Simulation summary

formula	symmetry	system	theory	result	observed
ordered AlP0.8Sb0.2	R3m	+0.75% uniaxial strain along [0001]	HSE06	average Poisson strain -0.148 %	-
In2AuNi2Sn	Cmmm	-	PET-OMat-S (machine-learned potential)	lowest zone-centre optic mode frequency (negative when imaginary) 50.82 cm-1	-
orthorhombic CaTiO3	Pnma	-	PBEsol	volume 11.1 Å^3/atom	volume = 11.18 Å³/atom (298 K, diffraction)
NbHf2AlO8	I-4m2	-2.4% biaxial strain in the (001) plane	SCAN	absorption edge at α = 10 μm⁻¹ 4.422 eV; optical reflectivity at a wavelength of 589 nm 13.73 %; index of refraction at 589 nm 2.178; k (589 nm) 0.000; index of refraction at 193 nm 2.638; k (193 nm) 0.730	-
ordered Mg0.5Cd0.5SiAs2	I-4	-	r2SCAN	volume 23.6 Å^3/atom	-
Zn5Pd4Pt	P4/mmm	-	SCAN	density of electronic states g(E) within roughly 0.2 eV on either side of the Fermi level 0.311 states/eV per atom	-
Ni5VAs	P4/mmm	-	r2SCAN	heat of formation -0.17 eV per atom	-
Pd5Cu2	C2/m	-	MACE-MPA-0 (machine-learned potential)	heat of formation -0.06 eV per atom	-